compound & space group & case & experimental value & functional & volume [A^3/atom] \\
\hline
BaAl2HfO6 & I-42m & - & - & revTPSS & 11 \\
GeHf$_{2}$O$_{6}$ & C2, no. 5 & - & - & GGA-PBEsol & 17 \\
W$_{2}$IrAg & Pmm2, no. 25 & at 6 GPa & - & MACE-MPA-0 (machine-learned potential) & 15 \\
wurtzite Si$_{0.5}$Ge$_{0.5}$ & - & - & - & GGA-PBEsol & 21 \\
Mg4PbP2Bi2 & P4/mmm & - & - & GGA-PBEsol & 27 \\
CoIr$_{2}$PdSi$_{4}$ & Pm, no. 6 & at 12 GPa & - & PET-OMat-S (machine-learned potential) & 13 \\
Sc$_{5}$NiSb$_{3}$ & P6$_{3}$/mcm, no. 193 & - & - & MACE-MPA-0 (machine-learned potential) & 21 \\
tetragonal rutile SnO$_{2}$ & - & at 6 GPa & SnO2 (P42/mnm) at ambient pressure: volume = 11.92 Å³/atom (diffraction) & GGA-PBE & 12 \\
Hg3Sb & Fm-3m & - & - & GGA-PBE & 26 \\
ordered GaAs$_{0.6}$Sb$_{0.4}$ & Imm2, no. 44 & - & - & GGA-PBE & 26 \\
AgGaSn & I4mm, no. 107 & - & - & MACE-MPA-0 (machine-learned potential) & 22 \\
ordered YSc$_{0.5}$In$_{0.5}$N$_{2}$ & I4/mmm, no. 139 & - & - & r²SCAN & 13 \\
ordered Ta$_{1.5}$Nb$_{1.5}$C$_{2}$N & Pm, no. 6 & +1.5% uniaxial strain along [001] & - & GGA-PBE & 12 \\
TaNb$_{2}$VO$_{10}$ & Amm2, no. 38 & - & - & PET-OMat-S+D3(BJ) (machine-learned potential) & 17 \\
ordered TiSi$_{0.625}$Ge$_{0.375}$ & C2/m, no. 12 & -3% biaxial strain in the (100) plane & - & GGA-PBE & 15 \\
InGa2N3 & R3 & - & - & GGA-PBEsol & 13 \\
In$_{5}$GaPAs$_{5}$ & Cm, no. 8 & - & - & GGA-PBEsol & 27 \\
Ba$_{2}$SrZr$_{3}$O$_{9}$ & Cmmm, no. 65 & - & - & GGA-PBEsol & 15 \\
wurtzite CdSe & - & -0.8% biaxial strain in the (11-20) plane & unstrained CdSe (P63mc): volume = 28.05 Å³/atom (diffraction) & bond-order (force field) & 27 \\
PbSb2O6-type SrSb$_{2}$O$_{6}$ & - & - & volume = 14.35 Å³/atom (294 K, diffraction) & MACE-MPA-0 (machine-learned potential) & 15 \\
Ga$_{3}$PAs$_{2}$ & Cm, no. 8 & Imm2 order & - & GFN1-xTB (tight binding) & 23 \\
LaTiO$_{2}$Te & P4/mmm, no. 123 & - & - & r²SCAN & 19 \\
Sc$_{2}$Nb$_{2}$AuCu & Cm, no. 8 & -0.75% biaxial strain in the (001) plane & - & GGA-PBEsol & 18 \\
ordered Ga$_{0.4}$Al$_{0.6}$As & I$\bar{4}$m2, no. 119 & -0.8% biaxial strain in the (001) plane & - & r2SCAN+D3(BJ) & 22 \\